When HfWSe5 (I4mm) is calculated with PBE, the cell volume per atom is 40.7 Å3/atom.
We ran CHGNet 0.3.0 (machine-learned potential) on HfZrO4 (R-3m) and found that its cell volume per atom is 11.1 Å3/atom.
When NaKClI (R3m) (at 2 GPa) is calculated with LDA, the cell volume per atom is 27.4 Å3/atom.
When RuCuAl6 (P-6m2) (at 2.5 GPa) is calculated with PET-OMAD-S (machine-learned potential), the cell volume per atom is 14.8 Å3/atom.
When Mn3PtNi2Sb3 (P3m1) (-2% biaxial strain in the (0001) plane) is calculated with PBEsol, the cell volume per atom is 17.0 Å3/atom.
When In2GaSbAs4 (I-4) is calculated with PET-OMAD-S (machine-learned potential), the cell volume per atom is 28.2 Å3/atom.
In the lab, unstrained WN (P-6m2) shows a volume of 10.23 Å³/atom (diffraction). When WN (P63mc) (+3% biaxial strain in the (0001) plane) is calculated with PBEsol, the cell volume per atom is 12.0 Å3/atom.
When IrNi3GeSi3 (Pm) is calculated with PBEsol, the cell volume per atom is 12.8 Å3/atom.